Calculated properties

| Formula | Space group | System | expt. | Method | Theoretical VBM–CBM gap [eV] |
|---|---|---|---|---|---|
| rhombohedral AsSbSTe₂ | #160 | - | - | GW (G0W0 from PBE) | 0.43 |
| monoclinic ordered Sb₂S₁.₅Se₁.₅ | #11 | +0.5% biaxial strain in the (001) plane | Sb2S1.5Se1.5 (alloy, Pnma): band gap 1.33 eV (nanostructure, optical absorption) | HSE06 hybrid DFT | 1.35 |